First-principles data

Formula & Symmetry & Case & Theory & Result & observed \\
\hline
LaNiGa$_{2}$ & Cmcm, orthorhombic & - & r2SCAN+rVV10 & magnetic moment 0.00 μB/atom & - \\
Rh$_{3}$Si$_{2}$ & P$\bar{3}$m1, trigonal & - & r2SCAN & formation energy -0.86 eV/atom & - \\
half-Heusler LiAlGe & - & - & HSE06 & bulk modulus in HSE06 63 GPa; shear modulus in HSE06 58 GPa; Young's modulus in HSE06 133 GPa & - \\
LaPtIn & P$\bar{6}$2m, hexagonal & - & r2SCAN+rVV10 & shear modulus 33 GPa; Young's modulus 89 GPa & - \\
ThAuGa & P6$_{3}$mc, hexagonal & - & r2SCAN & density 12.11 g/cm³; energy above competing phases -18 meV/atom; cohesive energy 4.84 eV/atom; states at Fermi level 0.11 per eV per atom & - \\
MgBe4SiP2 & R-3m & - & r2SCAN & formation energy -0.26 eV/atom & - \\
Rb$_{3}$ScCl$_{6}$ & Fm$\bar{3}$m, cubic & - & r2SCAN+rVV10 & volume 33.0 Å³/atom & volume 30.52 Å³/atom (293 K, diffraction) \\
YbAs$_{2}$ & Cmcm, orthorhombic & - & r2SCAN & calculated band gap 0.00 eV & - \\
Mn2OSe & I-42d & - & r2SCAN+rVV10 & mean altermagnetic splitting 0.076 eV; lead of the best altermagnetic order over the best other 5.8 meV per magnetic atom & - \\
NaNbTe2 & P63/mmc, #194 & - & PBEsol & volume 24.7 Å³/atom & - \\
LaMnSi3 & I4mm & double counting: fixed, kelvin: 600 & PBEsol+DMFT at 600 K with a fixed double counting, paramagnetic & paramagnet's gap by DMFT 0.0 eV; mass enhancement by DMFT 1.8; electronic heat capacity coefficient γ by DMFT, per formula unit 12.9 mJ/(mol K²); lasting local moment by DMFT 1.0 μB; instantaneous local moment by DMFT 2.20 μB & - \\
CsOsTeO$_{6}$ & P$\bar{4}$m2, tetragonal & - & r2SCAN+rVV10 & volume 14.6 Å³/atom & - \\
TiMnAs & P$\bar{6}$2m, hexagonal & - & r2SCAN & formation energy -0.73 eV/atom & - \\
BaMnFeAs$_{2}$ & I$\bar{4}$m2, tetragonal & - & PBEsol & density 6.67 g/cm³; states at Fermi level 0.49 per eV per atom & - \\
LuPt$_{2}$ & Fd$\bar{3}$m, cubic & - & r2SCAN & shear modulus 80 GPa; Young's modulus 211 GPa & - \\
B$_{3}$PO$_{3}$ & Amm2, orthorhombic & - & AFQMC on cohesion (against r2SCAN) & correction by AFQMC to the cohesive energy -0.09 eV per atom & - \\